tetragonal Al<sub>3</sub>PSb<sub>2</sub> (I-4m2, tetragonal); HSE12s; calculated direct gap E<sub>g</sub>,dir 1.446 eV
Ba2Lu2O5 (P4/mmm); HSE; calculated direct gap E<sub>g</sub>,dir 3.432 eV
orthorhombic MgCd<sub>2</sub>Se<sub>3</sub> (Cmc2<sub>1</sub>, orthorhombic), +2% (001) biaxial strain; WC; calculated direct gap E<sub>g</sub>,dir 1.201 eV
H4SnP2F2 (C2/m), -3% biaxial strain in the (001) plane; DD-PBE0; calculated direct gap E<sub>g</sub>,dir 3.280 eV
tetragonal Ca<sub>3</sub>Sc<sub>2</sub>O<sub>6</sub> (I4/mmm, tetragonal), at the lattice parameters of Ca<sub>3</sub>Al<sub>2</sub>O<sub>6</sub>; DFT-LDA; calculated direct gap E<sub>g</sub>,dir 2.832 eV
rhombohedral SbAsN<sub>6</sub> (R3, rhombohedral), +1.5% strain along the [11-20] axis, no transverse cell relaxation; PBEsol+D3(BJ); calculated direct gap E<sub>g</sub>,dir 0.881 eV
hexagonal K<sub>3</sub>As; GGA-PBEsol (remark: doubtful: the gap is so narrow that the bands may be crossed or inverted); calculated direct gap E<sub>g</sub>,dir 0.221 eV
tetragonal Rb<sub>3</sub>ReO<sub>4</sub> (I-42m, tetragonal), at the lattice parameters of Cs<sub>3</sub>ReO<sub>4</sub>; GGA-PBEsol; calculated direct gap E<sub>g</sub>,dir 1.838 eV
GaBr2I (P-1), at 6 GPa; DD-r²SCANH; calculated direct gap E<sub>g</sub>,dir 4.244 eV
Nb2O2IBr3 (P1), +1% uniaxial strain along [010]; r²SCAN+D3(BJ); calculated direct gap E<sub>g</sub>,dir 1.184 eV
YAlO3 (P3m1), -2% biaxial strain in the (0001) plane; DD-r²SCANH; calculated direct gap E<sub>g</sub>,dir 6.255 eV
rhombohedral KRhS<sub>2</sub> (R-3m, rhombohedral); r²SCANh; calculated direct gap E<sub>g</sub>,dir 2.208 eV
tetragonal AgIn<sub>2</sub>AsS<sub>2</sub> (I-4m2, tetragonal), under 1 GPa pressure; HSE; calculated direct gap E<sub>g</sub>,dir 0.835 eV
cubic perovskite KTaO<sub>3</sub>, [111] axis strained uniaxially by +2%; DFT-LDA; calculated direct gap E<sub>g</sub>,dir 2.655 eV; vs observed: unstrained KTaO3 (Pm-3m): smallest direct gap = 4.35 eV (single crystal, spectroscopic ellipsometry)
orthorhombic Zn<sub>3</sub>TeS<sub>2</sub> (I2<sub>1</sub>2<sub>1</sub>2<sub>1</sub>, orthorhombic), +3% (001) biaxial strain, out-of-plane dimension fixed; HSE; calculated direct gap E<sub>g</sub>,dir 1.743 eV
monoclinic SrBi<sub>2</sub>O<sub>4</sub> (C2/m, monoclinic), +1.5% (100) biaxial strain, out-of-plane dimension fixed; HSE06+D3(BJ); calculated direct gap E<sub>g</sub>,dir 3.829 eV; strain energy per atom 2.599 meV atom⁻¹; average in-plane stress (tensile positive) 1.554 GPa